Yb2Ni12As7 (P-6): theory against experiment

### Bulk modulus
| source | value | notes |
|---|---|---|
| r2SCAN | 152 GPa | calculated |
| lab | 111.3 GPa | powder, synchrotron XRD in a diamond anvil cell |

### Band gap
| source | value | notes |
|---|---|---|
| r2SCAN | 0.00 eV | calculated |
| lab | 0 eV | a metal, no gap |